{"formula": "Hf8Pd7BeSn8", "sg": "F-43m, No. 216", "xc": "r²SCAN", "formation energy from the elements [eV atom⁻¹]": -0.64}
{"formula": "LiBaP", "sg": "P63/mmc, No. 194", "xc": "r²SCAN", "formation energy from the elements [eV atom⁻¹]": -1.11}
{"formula": "Ba2Pd4Sb2Se", "sg": "P-3m1", "xc": "r²SCAN", "formation energy from the elements [eV atom⁻¹]": -1.04}
{"formula": "TlGe3AsSe5", "sg": "P1", "xc": "r²SCAN+rVV10", "formation energy from the elements [eV atom⁻¹]": -0.27}
{"formula": "InTeCl", "sg": "Pnnm", "xc": "optB86b-vdW", "formation energy from the elements [eV atom⁻¹]": -0.74}
{"formula": "BaThTe2", "sg": "P63/mmc", "xc": "r²SCAN", "formation energy from the elements [eV atom⁻¹]": -1.55}
{"formula": "ThIr2PtB2", "sg": "Cmmm, No. 65", "xc": "r²SCAN+rVV10", "formation energy from the elements [eV atom⁻¹]": -0.69}
{"formula": "SrCaNCl", "sg": "R3m", "xc": "r²SCAN", "formation energy from the elements [eV atom⁻¹]": -1.74}
{"formula": "LiSrN", "sg": "P42/mmc", "xc": "r²SCAN", "formation energy from the elements [eV atom⁻¹]": -0.61}
{"formula": "Na4SbH", "sg": "Cmc21, No. 36", "xc": "r²SCAN", "formation energy from the elements [eV atom⁻¹]": -0.46}
{"formula": "WCrP2", "sg": "P-6m2, No. 187", "xc": "r²SCAN", "formation energy from the elements [eV atom⁻¹]": -0.44}
{"formula": "LaPuZn2", "sg": "P4/mmm, No. 123", "xc": "r²SCAN", "formation energy from the elements [eV atom⁻¹]": -0.28}
{"formula": "Al2Se3", "sg": "Cc, No. 9", "measured": "formation enthalpy -1.175 eV/atom (powder, 298 K, tabulated standard enthalpy of formation)", "xc": "HSE", "formation energy from the elements [eV atom⁻¹]": -0.99}
{"formula": "Na2RhH3", "sg": "Immm, No. 71", "xc": "r²SCAN+rVV10", "formation energy from the elements [eV atom⁻¹]": -0.28}
{"formula": "La3O4Cl", "sg": "P4/mmm, No. 123", "xc": "r²SCAN", "formation energy from the elements [eV atom⁻¹]": -3.56}
{"formula": "Cs2S2", "sg": "P63/mmc, No. 194", "xc": "r²SCAN+rVV10", "formation energy from the elements [eV atom⁻¹]": -1.15}
{"formula": "NdNi4Al", "sg": "Cmmm, No. 65", "xc": "r²SCAN", "formation energy from the elements [eV atom⁻¹]": -0.44}
{"formula": "γ-TiH", "sg": "P42/mmc, No. 131", "xc": "r²SCAN", "formation energy from the elements [eV atom⁻¹]": -0.42}
{"formula": "LiLaPo2", "sg": "P-3m1", "xc": "r²SCAN+rVV10", "formation energy from the elements [eV atom⁻¹]": -1.32}
{"formula": "Cs2CaSiO4", "sg": "P21/m, No. 11", "xc": "r²SCAN", "formation energy from the elements [eV atom⁻¹]": -2.71}
{"formula": "Pd2CuSb", "sg": "Fm-3m, No. 225", "xc": "r²SCAN", "formation energy from the elements [eV atom⁻¹]": -0.28}
{"formula": "Hg7Sb2OF14", "sg": "P1, No. 1", "xc": "r²SCAN", "formation energy from the elements [eV atom⁻¹]": -1.78}
{"formula": "KBiW2O8", "sg": "C2, No. 5", "xc": "r²SCAN", "formation energy from the elements [eV atom⁻¹]": -2.15}
{"formula": "NaAlSe2", "sg": "I-42d", "xc": "r²SCAN", "formation energy from the elements [eV atom⁻¹]": -1.23}